Q: What does HSE give for tetragonal BeCu₂GeO₄ (space group I4̄)?
A: The formation energy is -1.4 eV per atom.

Task: estimate the r²SCAN result for orthorhombic Ba₂ScBiTi₂O₉ (space group Cmmm).
Answer: formation energy -3.1 eV per atom

Q: What does BEEF-vdW give for cubic SrPtPb (space group P2₁3)?
A: The formation energy is -0.6 eV per atom.

Task: estimate the r2SCAN+SOC result for Zr3V2C3N2 (space group I4/mmm) (remark: doubtful: it includes the strain energy of another functional's geometry).
Answer: formation energy -1.1 eV per atom

Task: estimate the HSE result for rhombohedral Nb₂NiAl₃ (space group R3̄m).
Answer: formation energy -0.6 eV per atom

Q: What does r²SCAN give for tetragonal FePt₂Ga (space group I4/mmm) (remark: doubtful: it includes the strain energy of another functional's geometry)?
A: The formation energy is -0.5 eV per atom.

Q: What does PET-OMAD-S (machine-learned potential) give for rhombohedral Hf₂BiN (space group R3m)?
A: The formation energy is -0.9 eV per atom.

Q: What does GGA-PBEsol give for orthorhombic HfTaZr (space group Imma)?
A: The formation energy is 0.3 eV per atom.

Q: What does MS-PBEl give for orthorhombic AuAg₂ (space group Immm)?
A: The formation energy is -0.1 eV per atom.

As measured, AsS (realgar (α), P21/c) has a formation enthalpy of -31.3 kJ/mol, or -0.162 eV/atom (298 K).
Q: What does PET-OMat-S (machine-learned potential) give for orthorhombic arsenic monosulfide (space group Cmc2₁) (remark: doubtful: it includes the strain energy of another functional's geometry)?
A: The formation energy is 0.1 eV per atom.

Task: estimate the HSE result for tetragonal MgLi₂SnS₄ (space group P4̄2m).
Answer: formation energy -1.1 eV per atom

Q: What does HSE give for trigonal Tl₂LiMnH₆ (space group P3̄m1) (remark: doubtful: it includes the strain energy of another functional's geometry)?
A: The formation energy is 0.1 eV per atom.

Task: estimate the r2SCAN-L result for Ni2AuIn2 (space group P3m1).
Answer: formation energy -0.2 eV per atom

Q: What does LDA give for HfZrVS6 (space group P3m1) (remark: doubtful: it includes the strain energy of another functional's geometry)?
A: The formation energy is -1.4 eV per atom.

Task: estimate the r2SCAN+rVV10 result for trigonal WSnS₂Se₂ (space group P3̄m1).
Answer: formation energy -0.4 eV per atom

Q: What does GGA-PBEsol give for trigonal Cd₃Ag₂Zn₂P₄ (space group P3̄m1)?
A: The formation energy is 0.1 eV per atom.

Q: What does rev-vdW-DF2 give for orthorhombic TaW₇ (space group Cmmm)?
A: The formation energy is -0.1 eV per atom.

Task: estimate the GGA-PBEsol result for monoclinic Ta₅Ag₃ (space group C2/m).
Answer: formation energy 0.4 eV per atom

Task: estimate the HSE result for triclinic PbTaNbO₆ (space group P1̄) (P1̄-ordered, unlike-pair fraction 33%).
Answer: formation energy -2.6 eV per atom

Task: estimate the LAK result for Ti4GaSn (space group P-6m2).
Answer: formation energy -0.3 eV per atom

Q: What does SevenNet-l3i5 (machine-learned potential) give for triclinic CaLa₃Rh₂Si₂ (space group P1)?
A: The formation energy is -0.8 eV per atom.

Task: estimate the SevenNet-l3i5 (machine-learned potential) result for orthorhombic MoNb₃CrN₅ (space group Imm2).
Answer: formation energy -0.6 eV per atom

Measurements on SnO (P4/nmm) find a formation enthalpy of -285.8 kJ/mol (298 K, Barin thermochemical tables).
Q: What does r2SCAN+rVV10 give for orthorhombic tin monoxide (space group Pmn2₁)?
A: The formation energy is -1.4 eV per atom.

Q: What does GGA-PBEsol give for rhombohedral ordered Hg₀.₄Mg₀.₆Te (space group R3m)?
A: The formation energy is -0.5 eV per atom.

Task: estimate the vdW-DF result for monoclinic NbW₂S₅Te (space group Cm) (remark: doubtful: it includes the strain energy of another functional's geometry).
Answer: formation energy -0.9 eV per atom

Q: What does SevenNet-l3i5 (machine-learned potential) give for Ti2Ag2ZnF14 (space group C2/m)?
A: The formation energy is -2.5 eV per atom.

Q: What does HSE give for cubic LiYNiSn (space group F4̄3m) (remark: doubtful: it includes the strain energy of another functional's geometry)?
A: The formation energy is -0.7 eV per atom.

Task: estimate the SCAN result for W2IrCo2Si4 (space group P3m1) (remark: doubtful: it includes the strain energy of another functional's geometry).
Answer: formation energy -0.2 eV per atom

Task: estimate the BEEF-vdW result for orthorhombic C₅H₃Cl₂N (space group Fmm2).
Answer: formation energy -0.1 eV per atom

Q: What does HSE give for cubic TiPdNi₄ (space group F4̄3m) (remark: doubtful: it includes the strain energy of another functional's geometry)?
A: The formation energy is -0.2 eV per atom.

Q: What does optB88-vdW give for CaLaNi2Si4 (space group Amm2)?
A: The formation energy is -0.7 eV per atom.

Q: What does MACE-MPA-0 (machine-learned potential) give for CsPbSb (space group P63mc)?
A: The formation energy is -0.3 eV per atom.